Calculated properties

ClV⁺ in strained 3C-SiC (ε = (+0.5, −0.5, +0.5)%) was studied in ΔSCF r2SCAN with transition dipole from the orbitals, where its radiative lifetime equals 87.4 ns. Within r2SCAN+D4, rhombohedral AgSb2Te4 [R3m] is found to have a magnetic moment of 0.00 μB/atom. Measurements on TiIr3 (Pm-3m) find a volume of 14.36 Å³/atom (diffraction). Cu3Au-type TiIr3 was studied in r²SCAN, where its volume equals 14.3 Å³/atom. In experiments on AgLaOS (P4/nmm), the volume is 18.53 Å³/atom (diffraction). Within r²SCAN, tetragonal AgLaOS [P4/nmm] is found to have a volume of 18.8 Å³/atom. GaP grown in a hydrogen ambient (10^−1 bar, 950 °C, anion share 0.5) with Zn at a doping level of 10^19.3 cm⁻³ and given a post-growth anneal at 550 °C was studied in HSE (33% exact exchange) with charged-cell correction, where its acceptor level equals 0.0474 eV. orthorhombic SrRhGe [Pnma] was studied in r²SCAN, where its volume equals 24.7 Å³/atom. Experiment gives TaC (Fm-3m) a work function of 3.7 eV (vacuum work function). Within GGA-PBE, a (100)-oriented surface of B1 TaC is found to have a work function of 3.66 eV. triclinic Pb2BI7 [P1] was studied in HSE, where its calculated least direct gap equals 3.28 eV. A (011)-oriented surface of B19 AuCd [Pmma] was studied in r²SCAN, where its work function equals 4.40 eV. AcPaO4 [R-3m] was studied in r²SCAN, where its magnetic moment equals 0.00 μB/atom. As measured, InVO4 (Cmcm) has a volume of 13.53 Å³/atom (diffraction). wolframite-type InVO4 [P2/c] was studied in r2SCAN+rVV10, where its volume equals 10.9 Å³/atom. Within GGA-PBEsol, a 10 µm zinc-blende GaN layer doped at 1×10¹⁶ cm⁻³ is found to have an energy above the binaries of 6.5 meV per atom. orthorhombic CoNiSi [Pnma] was studied in r²SCAN, where its density equals 7.68 g/cm³, its energy above competing phases equals 16 meV/atom, its cohesive energy equals 5.09 eV/atom and its states at Fermi level equals 0.43 per eV per atom. Within VASP (PBEsol), the (Al, Y)-codoped Σ5(100) twist GB of Cu is found to have a work of separation of 2.59 J/m² and a segregation energy of -0.799 eV per solute. A (311)-oriented surface of cubic LiPtInSn [F-43m] was studied in r2SCAN+rVV10, where its surface energy equals 0.52 J/m2. monoclinic BaCI [P21/c] was studied in HSE, where its calculated band gap equals 3.60 eV.